First-principles data

RPA@r2SCAN predicts that MgZn<sub>2</sub>F<sub>6</sub> (space group No. 162) has a ΔH<sub>f</sub> of -2.95 eV atom⁻¹.
HSE06+BSE predicts that monoclinic wolframite scandium orthoniobate has a binding energy E<sub>b</sub> of the lowest-energy direct exciton of 0.652 eV, a photon energy of the first optically allowed exciton resonance of 4.638 eV and an index of refraction at 589 nm (excitons included) of 2.347.
PET-MAD-S 1.6 (machine-learned potential) gives NbVAl<sub>2</sub> (space group No. 139) (remark: doubtful: the cell is unstable against strain in DFT) a single-crystal elastic constant C11 of 130.4 GPa, a single-crystal elastic constant C12 of 176.9 GPa, a single-crystal elastic constant C13 of 104.3 GPa, a single-crystal elastic constant C33 of 201.7 GPa and a single-crystal elastic constant C44 of 97.02 GPa.
DFT-r2SCAN predicts that TaW3Ru2 (space group Cmm2) has a ΔH<sub>f</sub> of 0.11 eV atom⁻¹.
Experiment gives Sr2Cu2NiO2Se2 (I4/mmm) an ordered moment of 1.31 μB (for Ni, 5 K, powder neutron diffraction). DFT-r2SCAN gives Sr<sub>2</sub>Cu<sub>2</sub>NiO<sub>2</sub>Se<sub>2</sub> (space group No. 139) a N(E) within ~0.2 eV of E<sub>F</sub> of 0.422 states/eV per atom, a spin polarization near E<sub>F</sub> of -43.40 % and a maximum site-projected spin moment of 0.958 μ_B.
r2SCAN+SOC gives ReRh<sub>2</sub> (space group No. 63) an average volume per atom of 13.9 Å³/atom.
MS2 gives W<sub>2</sub>Ru<sub>3</sub>Pt<sub>3</sub> (space group No. 187) a calculated E<sub>gap</sub> of 0.00 eV.
DFT-HSE06 gives CuCd<sub>2</sub>AlS<sub>4</sub> (space group No. 82) a calculated direct band gap of 2.221 eV.
In the lab, unstrained ZrSi2 (Cmcm) shows a volume of 16.71 Å³/atom (diffraction). DFT-r2SCAN gives C49 zirconium disilicide (biaxially strained by -3% in the (001) plane) an average volume per atom of 16.0 Å³/atom.
DFT-HSE06 gives CsRb<sub>2</sub>MgBr<sub>5</sub> (space group No. 71) (biaxially strained by +0.75% in the (100) plane) a calculated direct band gap of 4.982 eV.
AM05 predicts that Cs<sub>5</sub>AuI<sub>4</sub> (space group No. 139) has a calculated E<sub>gap</sub> of 3.03 eV.
rVV10 predicts that TaMo<sub>3</sub>S<sub>4</sub>Se<sub>2</sub>Te<sub>2</sub> (space group No. 156) has a single-crystal elastic constant C33 of 58.72 GPa, a single-crystal elastic constant C44 of 12.80 GPa and a Poisson's ratio (Voigt–Reuss–Hill average) of 0.271.
SCAN predicts that MnPtNi<sub>2</sub> (space group No. 123) has a N(E) within ~0.2 eV of E<sub>F</sub> of 0.501 states/eV per atom, a mean Fermi speed of 4.863 10⁵ m/s, a spin polarization near E<sub>F</sub> of -9.91 % and a maximum site-projected spin moment of 3.757 μ_B.
r2SCAN+D3(BJ) predicts that TiPtS2Se2 (space group P-3m1) (at 4.5 GPa) has a N(E) within ~0.2 eV of E<sub>F</sub> of 0.195 states/eV per atom.
DFT-r2SCAN gives C2V3Mo (space group P-3m1) an average volume per atom of 11.2 Å³/atom.
DFT-PBEsol predicts that MgZr2Sn (space group P4/mmm) has a ΔH<sub>f</sub> of -0.35 eV atom⁻¹.
DFT-r2SCAN gives Pt<sub>5</sub>Cu (space group No. 123) (lattice fixed to that of Au<sub>5</sub>Cu) an electrical resistivity at 300 K of 30.4 μΩ·cm.
SevenNet-0 (machine-learned potential) predicts that Mg<sub>2</sub>La<sub>2</sub>Ag<sub>3</sub>AuAl<sub>2</sub> (space group No. 5) has a ΔH<sub>f</sub> of -0.38 eV atom⁻¹.
DFT-r2SCAN gives CaZrSb<sub>2</sub> (space group No. 160) (remark: without LO-TO splitting) a highest-frequency Γ mode without LO–TO splitting of 200 cm⁻¹.
r2SCANh gives Rb<sub>2</sub>BeO<sub>2</sub> (space group No. 72) a calculated direct band gap of 3.810 eV.
rVV10 gives Zr<sub>2</sub>SnPtS<sub>8</sub> (space group No. 156) a calculated direct band gap of 1.158 eV.
Experiment gives Co (phase not stated) a band gap of 0 eV (a metal, no gap). HSE12 gives cobalt metal (Co) (space group No. 223) a calculated E<sub>gap</sub> of 0.00 eV.
SG4 gives rock-salt hafnium(IV) carbide (space group No. 225) ((111)-plane biaxial strain: +3%, cell clamped out of plane) (remark: without LO-TO splitting) a highest-frequency Γ mode without LO–TO splitting of 407 cm⁻¹.
HISS predicts that Pb<sub>3</sub>SnSe<sub>4</sub> (space group No. 12) has a calculated E<sub>gap</sub> of 0.54 eV.
vdW-DF-cx predicts that AlSiCN (space group No. 156) ((0001)-plane biaxial strain: +2.4%, cell clamped out of plane) has a strain-induced change in total energy of 19.46 meV per atom and an average in-plane stress (tensile positive) of 11.63 GPa.
DFT-r2SCAN predicts that Al3Rh3Ni2PdZn3 (space group Imm2) has a N(E) within ~0.4 eV of E<sub>F</sub> of 0.335 states/eV per atom and a highest Gamma-point phonon wavenumber of the calculated cell of 321.1 cm⁻¹.
OFR2 gives KInS (space group No. 11) (biaxially strained by +1% in the (001) plane) a strain-induced change in total energy of -0.454 meV per atom and an average in-plane stress (tensile positive) of 0.252 GPa.
PET-MAD-S 1.6 (machine-learned potential) gives InGa2AlAs4 (space group Pmm2) an average κ<sub>L</sub> at 300 K of 20.43 W/m-K and a lattice thermal conductivity (κ<sub>xx</sub> + κ<sub>yy</sub> + κ<sub>zz</sub>)/3 at 300 K with one isotope per element of 20.61 W/m-K.
DFT (LDA) gives monoclinic Hg3STeSe (space group Cc, monoclinic) a ΔH<sub>f</sub> of -0.20 eV atom⁻¹.
HISS gives Mg2SnPbPAs3 (space group P1) a calculated E<sub>gap</sub> of 1.34 eV.
DFT-PBEsol predicts that CsSnGaF6 (space group P1) (-2.4% uniaxial strain along [001]) (remark: without LO-TO splitting) has a highest-frequency Γ mode without LO–TO splitting of 529 cm⁻¹.
DFT-PBEsol predicts that Ba<sub>3</sub>CdO<sub>4</sub> (space group No. 65) has a Debye characteristic temperature from elastic data of 249.9 K.